According to PBEsol, Ca4LaB3O10 (Cm) (at 10 GPa) has a volume per atom of 11.7 A^3/atom. Experimentally, Ca4LaB3O10 (Cm) at ambient pressure has a volume of 13.01 Å³/atom (diffraction).